Simulation summary

Q: What does LDA give for a slab cut parallel to the (100) plane of SrInAlTe$_4$ (≈12-Å-thick layer with the outermost Te substituted by Se, indices in the ordered crystal's lattice basis)?
A: The IP is 5.7 eV.

Q: What does TASK give for an isolated sheet of ordered MoS$_{0.5}$SeTe$_{0.5}$ (remark: doubtful)?
A: The IP is 5.5 eV.

Q: What does mTASK give for the (100) surface of Na2MgSnSe4 [I-4] (6.9 Å film)?
A: The IP is 6.1 eV.

Q: What does r²SCAN give for the (001) surface of Rb2TlBr3 [Immm] (14.3 Å film)?
A: The IP is 5.0 eV.

Q: What does GGA-PBEsol give for the Pb$_4$SnSSe$_4$(1 0 0) surface [I4/m, no. 87] (film thickness 14.3 Å)?
A: The IP is 4.4 eV.

Q: What does r2SCAN+D3(BJ) give for the AlBP$_2$(1 0 0) surface [Pmn2$_1$, no. 31] (film thickness 12.1 Å)?
A: The IP is 5.4 eV.

Task: estimate the r²SCAN result for the (010) surface of SrNiF4 [Cmc21] (21.5 Å film) (remark: not the ground state).
Answer: IP 6.2 eV

Q: What does LDA give for the (010) surface of SiGe [P21/m] (7.8 Å film, hydrogen-capped)?
A: The IP is 4.7 eV.

Q: What does r2SCAN+SOC give for the Sr$_2$GaSbP(0 1 0) surface [P2$_1$/m, no. 11] (film thickness 8.8 Å)?
A: The IP is 4.0 eV.

Q: What does rVV10 give for a sheet of Pt2S3Se [P2/m] (2 layers)?
A: The IP is 5.6 eV.

Q: What does LDA give for an isolated sheet of cadmium bromide [R-3m, no. 166] (1-layer-thick film)?
A: The IP is 7.1 eV.

Task: estimate the HSE result for the (100) surface of BaCuSF [P4/nmm] (4.0 Å film).
Answer: IP 4.4 eV

Task: estimate the r²SCAN result for the LuSF(11-20) surface [R-3m, no. 166] (film thickness 5.8 Å).
Answer: IP 5.3 eV

Task: estimate the HSE result for the AcScTeO$_6$(11-20) surface [P312, no. 149] (film thickness 10.7 Å).
Answer: IP 7.6 eV

Q: What does HISS give for the (110) surface of Cs2RbGaF6 [Fm-3m] (9.7 Å film)?
A: The IP is 9.4 eV.

Task: estimate the HSE result for the Sr$_3$SSe$_2$(11-20) surface [P-3m1, no. 164] (film thickness 8.7 Å).
Answer: IP 4.8 eV

Task: estimate the r²SCAN result for a slab cut parallel to the (010) plane of Ca$_2$VO$_4$ (≈14-Å-thick layer with the outermost Ca substituted by Mg, indices in the ordered crystal's lattice basis).
Answer: IP 4.5 eV

Task: estimate the LAK result for the (100) surface of SnS [I4/m] (11.1 Å film).
Answer: IP 5.3 eV
Experiment gives SnS (Pnma) an ionisation energy of 4.71 eV (single crystal, (100) face, XPS valence band edge and secondary electron cutoff).

Q: What does r²SCAN give for the calcium diselenite(0 0 1) surface [C2/c, no. 15] (film thickness 8.0 Å)?
A: The IP is 6.6 eV.

Task: estimate the HSE result for the ordered ZnSe$_{0.5}$Te$_{0.5}$(0 1 0) surface [Cm, no. 8] (film thickness 4.1 Å).
Answer: IP 6.2 eV

Q: What does rev-vdW-DF2 give for the lead dioxide(0 1 0) surface [Pnnm, no. 58] (film thickness 12.5 Å)?
A: The IP is 7.9 eV.

Task: estimate the BEEF-vdW result for a slab cut parallel to the (11-20) plane of FrZnBi (roughly 9 Å in thickness, outermost Bi sites occupied by P).
Answer: IP 3.4 eV

Task: estimate the LDA result for the K$_2$Ag$_2$GeSe$_4$(0 0 1) surface [Fddd, no. 70] (film thickness 10.7 Å).
Answer: IP 5.0 eV

Task: estimate the r²SCAN result for the (010) surface of Mg3S2Se [Cc] (6.1 Å film).
Answer: IP 6.2 eV